crystal & space group & case & functional & remark & highest-frequency Γ mode without LO–TO splitting [cm^-1] & measured \\
\hline
SrBi2O6 & P-31m & +3% uniaxial strain along [0001] & BLYP & without LO-TO splitting & 492 & - \\
HfPtS₂Se₂ & Pm, monoclinic & applied [010]–[100] shear of +3% & r2SCAN+rVV10 & without LO-TO splitting & 332 & - \\
In₂BAlSbAs₃ & Cm, monoclinic & - & MACE-MPA-0 (machine-learned potential) & without LO-TO splitting & 439 & - \\
ordered GaTe₀.₅S₀.₅ & P6̄m2, hexagonal & +1.5% isotropic strain within the (0001) plane & MACE-MPA-0+D3(BJ) (machine-learned potential) & without LO-TO splitting & 281 & - \\
Au4GaSb & R3 & - & PET-OMat-S (machine-learned potential) & without LO-TO splitting & 162 & - \\
SrHgPBr & Pmm2, orthorhombic & under uniaxial strain of -1% in the [010] direction & PBE+D3(BJ) & without LO-TO splitting & 327 & - \\
Co₂OS & P6̄m2, hexagonal & under an applied pressure of 5 GPa & PET-OMat-S (machine-learned potential) & without LO-TO splitting & 350 & - \\
Ba2AlTaO6 & Fm-3m & - & PBE & without LO-TO splitting & 751 & - \\
rock salt calcium selenide & - & under an applied pressure of 0.5 GPa & PW91 & without LO-TO splitting & 174 & CaSe (Fm-3m) at ambient pressure: highest zone-centre phonon = 168 cm⁻¹ (single crystal, infrared reflection) \\
alpha-lithium aluminate & R3̄m, rhombohedral & +0.75% isotropic strain within the (0001) plane & PBEsol & without LO-TO splitting & 705 & - \\
wurtzite zinc sulfide & - & - & PBEsol & without LO-TO splitting & 336 & ZnS (F-43m): highest zone-centre phonon = 276.9 cm⁻¹ (inelastic neutron scattering at room temperature) \\
InLiO & P4/mmm, tetragonal & +1.5% isotropic strain within the (001) plane & PBEsol & without LO-TO splitting & 363 & - \\
Cd2SeS & P-4m2 & +1% uniaxial strain along [100] & Stillinger-Weber (force field) & without LO-TO splitting & 367 & - \\
InBNSb & P3m1, trigonal & +1.2% isotropic strain within the (0001) plane & PET-MAD-S 1.6 (machine-learned potential) & without LO-TO splitting & 878 & - \\
ordered Al₀.₂₅In₀.₇₅P & P4̄3m, cubic & - & r2SCAN & without LO-TO splitting & 394 & - \\
cubic barium zirconate & Pm3̄m, cubic & +1.6% isotropic strain within the (110) plane & PBE & without LO-TO splitting & 463 & unstrained BaZrO3 (cubic perovskite, Pm-3m): highest zone-centre phonon = 516 cm⁻¹ (single crystal, infrared reflectivity with Kramers-Kronig analysis) \\